Calculations on Sc2GeAs (R-3m) with r2SCAN yield a mean atomic volume of 20.7 Å³/atom.
Calculations on MgCoHfO4 (No. 91) with r2SCAN+U yield a mean atomic volume of 11.7 Å³/atom.
Calculations on Pt4Cu3Ga (No. 139) with r2SCAN yield a mean atomic volume of 13.7 Å³/atom.
With r2SCAN+rVV10, we obtain for Rb3Sc8S12 (No. 12) a mean atomic volume of 21.4 Å³/atom.
Calculations on zinc hydroxide fluoride (No. 62) with r2SCAN+rVV10 yield a mean atomic volume of 9.2 Å³/atom. As measured, it has a volume of 9.38 Å³/atom (diffraction).
With r2SCAN, we obtain for Sm2Zr2O5SeS (No. 12) a mean atomic volume of 17.5 Å³/atom.
Calculations on Pd3Te4 (No. 12) with r2SCAN yield a mean atomic volume of 23.6 Å³/atom.
Calculations on Rb2CdO2 (No. 13) with r2SCAN yield a mean atomic volume of 23.3 Å³/atom.
Calculations on AgAuAl2O4 (No. 187) with r2SCAN yield a mean atomic volume of 11.1 Å³/atom.
With r2SCAN, we obtain for Gd3In5 (No. 63) a mean atomic volume of 26.3 Å³/atom.
With r2SCAN+rVV10, we obtain for Pb2InTe2Br (No. 71) a mean atomic volume of 34.3 Å³/atom.
Calculations on TiV2MoO10 (No. 7) with r2SCAN+rVV10 yield a mean atomic volume of 15.0 Å³/atom.
Calculations on YCuZn (No. 62) with r2SCAN yield a mean atomic volume of 18.5 Å³/atom.
Calculations on Al2Nb6O11 (No. 164) with HSEsol yield a mean atomic volume of 11.4 Å³/atom.
Calculations on Cs2CaHgF6 (R3) with r2SCAN yield a mean atomic volume of 21.2 Å³/atom.
Calculations on PbZn8Be23Te32 (No. 111) with r2SCAN yield a mean atomic volume of 24.7 Å³/atom.